First-principles data

orthorhombic Al2AsIn3Sb4 [Imm2, No. 44] / SevenNet-0 (machine-learned potential) / volume per atom: 32.4 Å³ per atom
tetragonal CoIn5Y [P4/mmm, No. 123], ε = +2.4% along [001], all other strain components zero / DFT-r2SCAN / mean NN distance: 2.848 Å / smallest first-neighbour distance of yttrium: 3.217 Å / maximum distance from Y to its first-shell neighbors: 3.279 Å
SnSi4C3Ge2 [Imm2], +1% biaxial strain in the (100) plane / GFN1-xTB (tight binding) / volume per atom: 16.6 Å³ per atom
trigonal Hf3Se7Te3Ti2 [P3m1, No. 156] / HSE06+D3(BJ) (remark: doubtful: it includes the strain energy of another functional's geometry) / E_form: -1.24 eV per atom
trigonal AuCu5Sn6 [P-3m1, No. 164] / DFT (LDA) / density of states within about 0.4 eV of the Fermi energy: 0.315 states/eV per atom
orthorhombic AlGaIn2Sc8 [Imm2, No. 44], biaxially strained by +4.5% in the (100) plane, cell otherwise fixed / DFT-HSE06 / density of states within about 0.4 eV of the Fermi energy: 0.890 states/eV per atom
tetragonal Ag2CaSnTe4 [I-42m, No. 121] / DFT-PBEsol / volume per atom: 34.7 Å³ per atom
CdBi2S4 [R-3m] / PET-MAD-S 1.6+D3(BJ) (machine-learned potential) / elastic stiffness constant C44: 19.47 GPa / Hill-averaged Poisson ratio: 0.270
hexagonal Ag3Al2Ta [P63/mmc, No. 194] / SOGGA11 / density of states within about 0.4 eV of the Fermi energy: 0.455 states/eV per atom
tetragonal MgPb3S2SeTe [I4mm, No. 107], ε = +1.6% along [110], all other strain components zero / r²SCAN0 / computed bandgap: 2.07 eV
monoclinic C6VZr5 [C2/m, No. 12] / DFT-r2SCAN / a: 5.669 Å / lattice parameter b: 9.818 Å / unit cell dimension c: 5.667 Å / crystallographic density Dx: 6.468 g/cm^3 / mean NN distance: 2.269 Å / conventional unit cell angle β: 109.5 deg
triclinic NbRu2Ta3 [P-1, No. 2] / MACE-MPA-0 (machine-learned potential) / volume per atom: 16.6 Å³ per atom
triclinic AlCu2InS2Se2 [P1, No. 1], under 6 GPa / PBEsol+D3(BJ) / electron band mass: 0.13 m_0
rhombohedral CdGeO3 [R-3c, No. 167], under 5 GPa / HSE06+D3(BJ) / computed minimum vertical band gap: 3.092 eV
Ruddlesden–Popper Sr3V2O7 [I4/mmm], +3.6% uniaxial strain along [100] / DFT-r2SCAN / net magnetization: 0.17 Bohr magnetons per atom
tetragonal BaNiSn3 [I4mm, No. 107] / DFT-r2SCAN / volume per atom: 25.6 Å³ per atom
orthorhombic Ag4Co [Ibam, No. 72], +1.5% [100] uniaxial strain / DFT-PBEsol / a: 5.552 Å / lattice parameter b: 12.39 Å / unit cell dimension c: 4.624 Å / crystallographic density Dx: 10.24 g/cm^3 / mean NN distance: 2.582 Å / smallest first-neighbour distance of silver: 2.597 Å
orthorhombic HfPt4Sb4Ti2 [Fmm2, No. 42] / PBEsol+DMFT / max. long-lived d moment (PM state): 0.000 μB / max. instantaneous d moment: 1.581 μB
monoclinic AgAlMgSe3 [Cm, No. 8], ε = -3% along [010], all other strain components zero / DFT-PBEsol / electron band mass: 0.14 m_0
monoclinic Cu9Ni [Cm, No. 8], -1% [001] uniaxial strain / MACE-MPA-0 (machine-learned potential) / total energy per atom referenced to zero strain: 0.427 meV per atom / longitudinal stress in uniaxial tension (+) or compression (−): -1.133 GPa
tetragonal CrRu4 [I4/m, No. 87] / DFT (LDA) (remark: doubtful: it includes the strain energy of another functional's geometry) / E_form: 0.14 eV per atom
rock-salt BiLu [Fm-3m, No. 225] / DFT (LDA) / volume per atom: 27.8 Å³ per atom
CrO [P42/mmc], -2.4% biaxial strain in the (001) plane, other dimensions held / DFT-r2SCAN (remark: doubtful) / direction-averaged hole mass mh (harmonic mean): 3.447 m_0
cubic PbPo [F-43m, No. 216] / DFT-PBEsol (remark: doubtful: the cell is unstable against strain in DFT) / elastic stiffness constant C11: 26.81 GPa / elastic stiffness constant C12: 24.97 GPa / elastic stiffness constant C44: -7.73 GPa
CoPt6In [P4/mmm] / DFT (LDA) (remark: not the ground state) / E_form: -0.18 eV per atom
orthorhombic PtSi2Ta2 [Immm, No. 71] / DFT-HSE06 / computed bandgap: 0.00 eV
trigonal Cu2LaO4Sc [P-3m1, No. 164] / GAM (remark: doubtful) / direction-averaged hole mass mh (harmonic mean): 1.718 m_0
UAsTe [P4/nmm], +4.5% biaxial strain in the (001) plane, other dimensions held / DFT (LDA) / net magnetization: 0.74 Bohr magnetons per atom; vs measured: unstrained UAsTe (I4/mmm): saturation moment per atom 0.43 μB (magnetization)
ε-Bi2O3 / r²SCAN+D3(BJ) / direction-averaged hole mass mh (harmonic mean): 0.852 m_0
monoclinic Al3Ga3Mn2 [P2/m, No. 10] / DFT-r2SCAN (remark: doubtful: it includes the strain energy of another functional's geometry) / ΔE vs. C222 order: 15.01 meV per atom
Mn2N [Pbcn], no spin / optPBE-vdW / volume per atom: 9.2 Å³ per atom
orthorhombic LiMoOP [Pmma, No. 51] / DFT-r2SCAN / volume per atom: 14.3 Å³ per atom